DFT results

r2SCAN+rVV10 predicts that Ni2ZnB2 (Cmmm) has a volume of 9.0 Å3/atom. DFT-r2SCAN gives Ni2Pt2Cd (I4/mmm) a volume of 14.1 Å3/atom. DFT-r2SCAN predicts that HoLiO2 (P3m1, trigonal) has a volume of 12.9 Å3/atom. DFT-r2SCAN gives Si2B2O7 (C2, monoclinic) a volume of 11.1 Å3/atom. DFT-r2SCAN predicts that CuBaSe2 (Cmce, orthorhombic) has a volume of 24.6 Å3/atom. DFT-r2SCAN predicts that HfMn (Pm-3m) (no spin) has a volume of 15.5 Å3/atom. DFT-PBE predicts that NaVReO6 (F-43m) has a volume of 11.9 Å3/atom. DFT-PBE gives PtCo7 (P-6m2, hexagonal) a volume of 11.6 Å3/atom. DFT-HSE06 gives Sr2MgP2 (Cmc21) a volume of 26.8 Å3/atom. DFT-HSE06 predicts that plattnerite (PbO2) has a volume of 13.9 Å3/atom. Experiment gives it a volume of 13.88 Å³/atom (diffraction). r2SCAN+U predicts that VAgF7 (C2, monoclinic) has a volume of 14.6 Å3/atom. DFT-r2SCAN gives CrLi4S2Br3 (P-3m1, trigonal) a volume of 18.1 Å3/atom. r2SCAN+rVV10 predicts that MnBaF4 (Cmc2_1, orthorhombic) has a volume of 15.5 Å3/atom. In the lab, it shows a volume of 15.93 Å³/atom (255 K, diffraction). DFT-PBE gives C15 Co2Sc (spin-restricted) a volume of 13.3 Å3/atom. Experiment gives Co2Sc (Fd-3m) a volume of 13.63 Å³/atom (diffraction). DFT-r2SCAN predicts that ZnRh3Ca2P4 (P-4m2, tetragonal) has a volume of 15.8 Å3/atom. DFT-r2SCAN predicts that IrPaSe4 (P2/m, monoclinic) has a volume of 25.8 Å3/atom. DFT-r2SCAN predicts that PdLi2F5 (P-1, triclinic) has a volume of 11.5 Å3/atom. DFT-r2SCAN gives MoNaO2 (R-3m, rhombohedral) a volume of 10.5 Å3/atom. r2SCAN+U gives MoAlFeO4 (Imma, orthorhombic) a volume of 10.9 Å3/atom. DFT-r2SCAN gives Heusler SnNi2Yb a volume of 16.3 Å3/atom. As measured, SnNi2Yb (Fm-3m) has a volume of 16.04 Å³/atom (diffraction). DFT-r2SCAN gives ZnReF6 (P4/m) a volume of 14.9 Å3/atom. DFT-PBE gives CrRb3O4 (P2_1/m, monoclinic) a volume of 21.1 Å3/atom. DFT-r2SCAN predicts that MgTe2 (Pnnm, orthorhombic) has a volume of 30.5 Å3/atom. As measured, MgTe2 (Pa-3) has a volume of 28.89 Å³/atom (diffraction). r2SCAN+rVV10 predicts that Bi3Tl2O4Br3 (P4/mmm, tetragonal) has a volume of 22.1 Å3/atom. r2SCAN+D4 gives As8S9Cl2 (P1, triclinic) a volume of 28.6 Å3/atom. DFT-r2SCAN predicts that Ni7Sc3Si5 (Fmm2, orthorhombic) has a volume of 13.6 Å3/atom. DFT-r2SCAN gives monoclinic double perovskite TaGdSr2O6 a volume of 14.3 Å3/atom. DFT-r2SCAN predicts that FeAg2TeO6 (P1, triclinic) has a volume of 12.9 Å3/atom. DFT-r2SCAN gives Mn2NiK2S4 (C222, orthorhombic) a volume of 22.6 Å3/atom. DFT-r2SCAN gives OsMg2LiH5 (I4mm, tetragonal) a volume of 8.8 Å3/atom. DFT-PBE predicts that La4Pb2Br (I-42d) has a volume of 33.3 Å3/atom. DFT-PBEsol gives Ni2TaNaSb2 (R3m, rhombohedral) a volume of 18.3 Å3/atom.